SrIrZn2 intermetallic (Cm, #8)
functional: BEEF-vdW
N(E) within ~0.4 eV of E_F: 0.487 states/eV per atom

Lu3Bi2SbO6 (C2/m, #12)
functional: WC
remark: doubtful
N(E) within ~0.4 eV of E_F: 0.186 states/eV per atom

CuInBi intermetallic (P6_3mc, #186)
functional: MS-B86bl
mean atomic volume: 24 Å³ per atom

KNaMg2Si4O10F2 (C2/m, #12)
functional: r²SCAN
E_form: -3.1 eV atom⁻¹

NbIr5 intermetallic (Cmmm, #65)
functional: rev-vdW-DF2+SOC
N(E) within ~0.2 eV of E_F: 0.624 states/eV per atom

PbSn4Te5 (lead tin telluride) (R-3m, #166)
functional: GGA-PBEsol
lowest optical phonon frequency at Γ (imaginary shown as negative): 29.27 cm⁻¹

SrLa2S2F4 (I4/mmm)
functional: PET-MAD-S 1.6 (machine-learned potential)
elastic constant C44: 43.99 GPa
VRH Poisson's ratio: 0.293
longitudinal sound speed in the polycrystalline material: 5.323 km/s
polycrystalline shear wave velocity: 2.882 km/s
Θ_D (elastic): 364.7 K

HfSnO4 (P21/c)
functional: HISS
calculated lowest direct band-gap energy E_dir: 5.412 eV

CdZn2Te3 (cadmium zinc telluride) (P3m1, #156)
functional: HSE
calculated band gap: 1.7 eV

Rb2PdC2 (rubidium palladium carbide) (P-3m1, #164)
functional: LDA
calculated band gap: 1.5 eV
experiment: optical gap 2.77 eV (at the absorption edge's inflection point, at an unstated temperature, by diffuse reflectance, on a powder)

MgZnGa intermetallic (F-43m, #216)
functional: HSE
E_form: 0.0 eV atom⁻¹

InAl2NP2 (Imm2, #44), at 8 GPa
functional: PET-OMat-S (machine-learned potential)
directionally averaged lattice thermal conductivity κ_L at 300 K: 26.71 W m-1 K-1
mean phonon thermal conductivity κ_ph at 300 K, excluding phonon-isotope scattering: 26.79 W m-1 K-1

Ca2AlGaTa2O10 (C2, #5)
functional: r²SCAN
average distance between Al and its 4 nearest neighbours: 1.760 Å
average distance between Ga and its 4 nearest neighbours: 1.827 Å

CaSr4 intermetallic (R-3m, #166)
functional: r²SCAN
volumetric mass density: 2.438 g/cm^3
mean distance to the closest neighbouring atom: 4.047 Å
unit-cell edge length a: 6.722 Å
lattice constant c: 20.39 Å
mean Ca-site bond distance (CN = 8): 4.077 Å

marcasite-type FeSe2, +3% biaxial strain parallel to (010)
functional: r²SCAN
lowest optical phonon frequency at Γ (imaginary shown as negative): 147.9 cm⁻¹
directionally averaged lattice thermal conductivity κ_L at 300 K: 17.31 W m-1 K-1
mean phonon thermal conductivity κ_ph at 300 K, excluding phonon-isotope scattering: 19.98 W m-1 K-1
experiment: unstrained FeSe2 (Pnnm): thermal conductivity 7.96 W/(m K) (polycrystal, 99.7% dense, 300 K, less the electrons' part, laser flash)

SrMgAl2Ge2 (strontium magnesium aluminum germanide) (P-3m1, #164)
functional: GGA-PBEsol
N(E) within ~0.2 eV of E_F: 0.303 states/eV per atom
orientationally averaged unscreened plasma frequency: 5.778 eV
intraband plasma frequency ω_p (E ∥ ab): 6.783 eV
c-axis unscreened plasma energy: 2.849 eV
⟨ρλ⟩ (orientational average): 15.37 10⁻¹⁶ Ω m²
in-plane ρλ product: 11.74 10⁻¹⁶ Ω m²

Zn5Se2Te3 (I-4m2)
functional: GGA-PBEsol
hole effective mass (harmonic mean over directions): 0.190 mₑ
VRH shear modulus G: 25.57 GPa
E_VRH: 66.47 GPa
elastic constant C11: 96.40 GPa
elastic constant C12: 26.19 GPa

geikielite (MgTiO3)
functional: r²SCAN
unit-cell edge length a: 5.054 Å
lattice constant c: 13.88 Å
volumetric mass density: 3.900 g/cm^3
mean distance to the closest neighbouring atom: 1.900 Å
smallest first-neighbour distance of oxygen: 1.864 Å
first-shell O bond distance (max.): 2.153 Å
experiment: a = 5.055, c = 13.899 Å (ilmenite), density 3.85 g/cm³ (hexagonal, 298 K)

Fe2NiGa (F-43m)
functional: r²SCAN
lowest optical phonon frequency at Γ (imaginary shown as negative): 215.1 cm⁻¹

Ti3C2As (P6_3/mmc, #194)
functional: HSE
mean atomic volume: 12 Å³ per atom

SrCaBr2 (strontium calcium bromide) (R-3m, #166), uniaxial strain ∥ [1-100]: -3%
functional: r²SCAN
mean atomic volume: 40 Å³ per atom

Ru2Pt intermetallic (P-6m2, #187)
functional: PET-OMat-S (machine-learned potential)
E_form: 0.0 eV atom⁻¹

Ba2LaAu intermetallic (P4/mmm, #123)
functional: GGA-PBEsol
N(E) within ~0.2 eV of E_F: 1.409 states/eV per atom
avg. Fermi velocity v_F: 3.035 10⁵ m/s
VRH shear modulus G: 11.80 GPa
E_VRH: 29.99 GPa
elastic constant C11: 41.59 GPa
elastic constant C12: 15.19 GPa

MgZnSe2 (magnesium zinc selenide) (R3m, #160)
functional: GGA-PBEsol
mean atomic volume: 24 Å³ per atom